DFT results

| compound | symmetry | system | functional | calculated band gap E_g [eV] | experimental value |
|---|---|---|---|---|---|
| Y2Al3N5 | No. 71 | - | WC | 1.03 | - |
| Cd4Hg2SSe5 | No. 156 | - | DFT (PBE) | 0.00 | - |
| germanium selenide | - | two-dimensional structure, biaxial strain ε_∥ = +1.5% | DFT (PBE) | 1.23 | - |
| Li4Co4PAs3 | No. 38 | - | DFT (PBE) | 0.00 | - |
| ordered In0.5Ga0.5Se | No. 186 | - | LDA (VWN) | 0.21 | - |
| ordered Cd0.25Zn0.75S | No. 99 | - | HSE06 hybrid DFT | 0.00 | Cd0.25Zn0.75S (alloy, P63mc): band gap 3.2 eV (film, optical absorption) |
| ordered Hf0.75Zr0.25O2 | No. 115 | - | DFT-LDA | 4.29 | - |
| SnSi2Ge3 | No. 8 | ordered Cm structure | r2SCAN meta-GGA | 0.41 | - |
| Cu3NbSe2S2 | No. 35 | - | DFT (PBEsol) | 1.44 | - |
| Zn5S4Se | Imm2 | - | HSE06@PBE | 2.91 | - |
| IrPdGe | P63/mmc | on the lattice of IrNiGe | rSCAN | 0.00 | - |
| In2GaAlO6 | P-6m2 | - | HSE06 hybrid DFT | 3.20 | - |
| InGaNAs | No. 156 | ε_[0001] = +2.4%, uniaxial | DFT (PBEsol) | 0.00 | - |
| 3C-germanium carbide | - | ε_[111] = +3.6%, uniaxial | GW (G0W0 from PBE) | 2.16 | - |
| In3P2As | No. 25 | -1% equibiaxial strain in (001) | DFT (PBEsol) | 0.20 | - |
| geikielite (magnesium titanate) | No. 148 | +2% equibiaxial strain in (0001) | DFT (PBE) | 3.46 | unstrained MgTiO3 (R-3): band gap 3.7 eV (298 K) |
| ordered AlSe0.75S0.25 | No. 156 | - | HSE06 hybrid DFT | 1.84 | - |
| AsSbSeTe2 | Imm2 | - | SCAN | 0.00 | - |
| hexagonal lithium antimonide | - | at p = 1.5 GPa | GW (G0W0 from PBE) | 1.02 | Li3Sb (hexagonal, P63/mmc): band gap 1.0 eV (n-type) |
| HfGeSi2O8 | Pm | - | GW (G0W0 from PBE) | 4.02 | - |
| W4PI | No. 99 | - | r2SCAN+rVV10 | 0.00 | - |
| PbTiO2S | No. 25 | - | DFT-LDA | 0.58 | - |
| BaPbSn2O6 | No. 38 | - | PBEsol+U | 0.63 | - |
| aluminum antimonide | No. 225 | in the InSb lattice | r2SCAN meta-GGA | 0.00 | unstrained AlSb (phase not stated): band gap 1.6 eV (indirect, approximate absorption edge, optical absorption) |